- cubic NaLiAlSb [#216]: HSE06 calculated E_g 0.00 eV
- trigonal Ge [#164]: r²SCAN calculated E_g 0.00 eV
- tetragonal Li₂SnSiS₄ [#121]: HSE06 calculated E_g 2.56 eV
- monoclinic CsRbO [#11]: HSE06 calculated E_g 2.71 eV
- NdSb [Fm-3m]: r2SCAN+rVV10 (remark: 4f levels left out) calculated E_g 0.00 eV
- monoclinic FrAlHBr₃ [#14]: HSE06+D3 calculated E_g 6.33 eV
- orthorhombic Ni₂Ru [#71]: PBE calculated E_g 0.00 eV
- LiMnO3 [C2/m]: HSE06 calculated E_g 2.48 eV
- tetragonal BeSO₄ [#82]: HSE06 calculated E_g 9.14 eV
- trigonal Mg₅Nb₂Se₄Cl₈ [#164]: r2SCAN+rVV10 calculated E_g 0.30 eV
- Al7O3N5 [R3m]: HSE06 calculated E_g 3.63 eV
- rhombohedral NaInO₂ [#166]: r2SCANh calculated E_g 3.53 eV [lab value: band gap = 3.9 eV (powder)]
- TlCo3TeO8 [R-3m]: HSE06 calculated E_g 3.01 eV
- Ra2AgO4 [I4/mmm]: r²SCAN calculated E_g 0.00 eV
- orthorhombic CsSr₃PtI₅ [#47]: rev-vdW-DF2 calculated E_g 0.00 eV
- TaBe [Pm-3m]: PBE calculated E_g 0.00 eV
- hexagonal Y₃Ni₁₃B₂ [#191]: PBE calculated E_g 0.00 eV
- orthorhombic TlCdCl₃ [#62]: HSE06 calculated E_g 4.07 eV
- beta-NaVO₃: HSE06 calculated E_g 4.65 eV [lab value: NaVO3 (C2/c): band gap = 3.1 eV (powder, 295 K, diffuse reflectance)]
- cubic RuSe₂: HSE06 calculated E_g 1.26 eV [lab value: band gap = 0.9 eV]
- NbO2Br [Ama2]: HSE06 calculated E_g 2.65 eV
- trigonal SrBe₂As₂ [#164]: HSE06 calculated E_g 1.14 eV
- tetragonal CsTl₂F₇ [#139]: r²SCAN calculated E_g 1.89 eV
- orthorhombic HfSnO₄ [#18]: r2SCANh calculated E_g 4.78 eV
- hexagonal Zr₃Ni₂CuAl₃ [#189]: r²SCAN calculated E_g 0.00 eV
- orthorhombic Cs₂NiAs₂ [#71]: HSE06 calculated E_g 0.00 eV
- K2PbO2F2 [I4/mmm]: r2SCAN+rVV10 calculated E_g 0.00 eV
- rhombohedral Na₂Mn(CO₃)₂ [#148]: r2SCAN+U calculated E_g 4.09 eV
- LiAl(CO3)2 [P-31c]: HSE06 calculated E_g 6.69 eV
- rhombohedral Li₄ScRhSn₂ [#160]: r²SCAN calculated E_g 0.00 eV
- MgZrF6 [R-3]: HSE06 calculated E_g 9.35 eV
- tetragonal YBi₂O₄I [#123]: r2SCAN+rVV10 calculated E_g 1.85 eV